Computed values

Task: estimate the GFN1-xTB (tight binding) result for hexagonal dinickel silicide.
Answer: V/N 12.7 Å3/atom
As measured, Ni2Si (P63/mmc) has a volume of 10.22 Å³/atom (diffraction).

Q: What does PET-OMAD-S (machine-learned potential) give for GaMoAs (space group I4mm, no. 107) (-1.6% biaxial strain parallel to (110))?
A: The V/N is 14.5 Å3/atom.

Task: estimate the SevenNet-l3i5 (machine-learned potential) result for AlGa2ScO6 (space group R3, no. 146).
Answer: V/N 10.1 Å3/atom

Task: estimate the PET-OMAD-S (machine-learned potential) result for GeSc2Se2Te2 (space group Imm2, no. 44) (-2.4% axial strain in the [001] direction).
Answer: V/N 24.9 Å3/atom

Task: estimate the rigid-ion Morse (force field) result for SnSi2O6 (space group C2, no. 5) (-1.5% axial strain in the [100] direction).
Answer: V/N 14.7 Å3/atom

Q: What does PET-OMat-S (machine-learned potential) give for MoZrHf2O8 (space group Pmm2, no. 25)?
A: The V/N is 11.0 Å3/atom.

Task: estimate the DFT-PBEsol result for NiCoRuSi6 (space group P3m1, no. 156) (-1% axial strain in the [1-100] direction).
Answer: V/N 13.3 Å3/atom

Q: What does DFT (LDA) give for Mg3ZnO4 (space group C2/c)?
A: The V/N is 9.2 Å3/atom.

Task: estimate the DFT-PBE result for MoGeSi (space group P2_1/m, no. 11) (+1% axial strain in the [100] direction).
Answer: V/N 15.2 Å3/atom

Task: estimate the DFT-PBEsol result for Cu3CdO4 (space group Cm, no. 8).
Answer: V/N 12.0 Å3/atom

Task: estimate the DFT-PBE result for Al9Fe2K (space group P6/mmm, no. 191).
Answer: V/N 18.2 Å3/atom

Task: estimate the MACE-MPA-0 (machine-learned potential) result for InSc2YN4 (space group Pmmm, no. 47) (+3% biaxial strain parallel to (100)).
Answer: V/N 13.3 Å3/atom

Q: What does DFT-PBEsol give for Al3Mn6TiAs3 (space group P-6m2, no. 187)?
A: The V/N is 13.5 Å3/atom.

Q: What does DFT-PBE give for Ga3NAs2 (space group P3m1, no. 156)?
A: The V/N is 19.6 Å3/atom.

Task: estimate the DFT-PBE result for Ru3Mn (space group P4/mmm, no. 123).
Answer: V/N 13.4 Å3/atom

Task: estimate the DFT-r2SCAN result for Pd3Nb2Te8 (space group Pbam).
Answer: V/N 28.2 Å3/atom

Task: estimate the DFT (LDA) result for cubic strontium tin oxide.
Answer: V/N 13.0 Å3/atom
Measurements on SrSnO3 (Pnma) find a volume of 13.13 Å³/atom (diffraction).

Q: What does PET-OMat-S (machine-learned potential) give for Ti3C2Ge MAX phase?
A: The V/N is 12.4 Å3/atom.

Task: estimate the PET-MAD-S 1.6 (machine-learned potential) result for SnTiSr2O6 (space group Fm-3m, no. 225).
Answer: V/N 12.7 Å3/atom

Task: estimate the DFT-PBE result for Pb2FeTaO6 (lead ferrotantalate) (space group P4/mmm, no. 123) (remark: not the ground state).
Answer: V/N 13.1 Å3/atom

Q: What does PET-OMat-S (machine-learned potential) give for AlWHfC (space group P-6m2, no. 187) (2 GPa)?
A: The V/N is 14.6 Å3/atom.

Q: What does PET-OMAD-S (machine-learned potential) give for PbCdS2 (space group R3m, no. 160)?
A: The V/N is 29.2 Å3/atom.

Task: estimate the MACE-MPA-0 (machine-learned potential) result for In3GaP2As2 (space group Cm).
Answer: V/N 26.6 Å3/atom

Q: What does DFT-PBE give for Ba2ZrTiO6 (space group Amm2)?
A: The V/N is 14.5 Å3/atom.